Within DFT (PBEsol), CoPtSi4 (P4/mmm) is found to have a volume of 14 Å³ per atom.

Within PBEsol+D4+SOC, RbK₄AgSb₂ (R3̄m) is found to have a volume of 36 Å³ per atom.

HfTiRu2 (Fm-3m) was studied in DFT (PBEsol), where its volume equals 15 Å³ per atom.

Within PET-MAD-S 1.6 (machine-learned potential), K4Be4AsP3 (Imm2) is found to have a volume of 21 Å³ per atom.

wurtzite CdSe (P63mc) was studied in PET-MAD-S 1.6 (machine-learned potential), where its volume equals 29 Å³ per atom. Experimentally, it has a volume of 28.05 Å³/atom (diffraction).

MgTe (Cmc2₁) was studied in SCAN+rVV10, where its volume equals 33 Å³ per atom. In the lab, MgTe (P63mc) shows a volume of 32.42 Å³/atom (diffraction).

Within r2SCAN meta-GGA, MnTe (Cmc2₁) ((100) biaxial strain, ε = +2.4%) is found to have a volume of 32 Å³ per atom. In the lab, unstrained MnTe (P63/mmc) shows a volume of 25.25 Å³/atom (diffraction).

BiInO₃ (R3c) was studied in DFT-LDA, where its volume equals 14 Å³ per atom. As measured, BiInO3 (Pna21) has a volume of 13.99 Å³/atom (diffraction).